Simulation summary

Calculations on Ti3La2O9 (P-3c1, no. 165) with r2SCAN yield a computed band-gap energy of 2.54 eV.

Calculations on Al5O10As (P-1, no. 2) with G0W0 with spin-orbit coupling yield a computed band-gap energy of 6.80 eV.

With r2SCAN, we obtain for Re5CN2 (P6_3/mmc, no. 194) a computed band-gap energy of 0.00 eV.

With r2SCANh, we obtain for PbCd15Ge16N32 (P1) a computed band-gap energy of 1.27 eV.

With HSE06, we obtain for Gd2GeO5 (P2_1/c, no. 14) a computed band-gap energy of 5.65 eV.

Calculations on chalcopyrite copper indium sulfide with an optimally tuned hybrid with spin-orbit coupling yield a computed band-gap energy of 1.29 eV. In experiments on it, the band gap is 1.5 eV (optical absorption and thermoreflectance).

With HSE06, we obtain for Dy5MoB6O18 (P-3, no. 147) (remark: 4f levels left out) a computed band-gap energy of 4.01 eV.

With r2SCAN+rVV10, we obtain for Co3CuGa4 (Im-3m) a computed band-gap energy of 0.00 eV.

Calculations on thorium dinitride (C2/m, no. 12) with r2SCAN yield a computed band-gap energy of 0.55 eV.

Calculations on NaCrSnO4 (Pmc21) with r2SCAN yield a computed band-gap energy of 2.10 eV.

Calculations on Y3Ge4Br (Pmmn) with r2SCAN+rVV10 yield a computed band-gap energy of 0.00 eV.

With HSE06, we obtain for EuAg2NiC16N12 (Pm) a computed band-gap energy of 1.94 eV.

Calculations on lanthanum gadolinium oxide (P3m1, no. 156) with HSE06 yield a computed band-gap energy of 5.28 eV.

Calculations on W11TeO36 (P4mm, no. 99) with HSE06 yield a computed band-gap energy of 1.55 eV.

With HSE06, we obtain for SrSi4O9 (P-6c2) a computed band-gap energy of 6.27 eV.

With r2SCAN, we obtain for Lu3AlC3 (Pnma) a computed band-gap energy of 0.08 eV.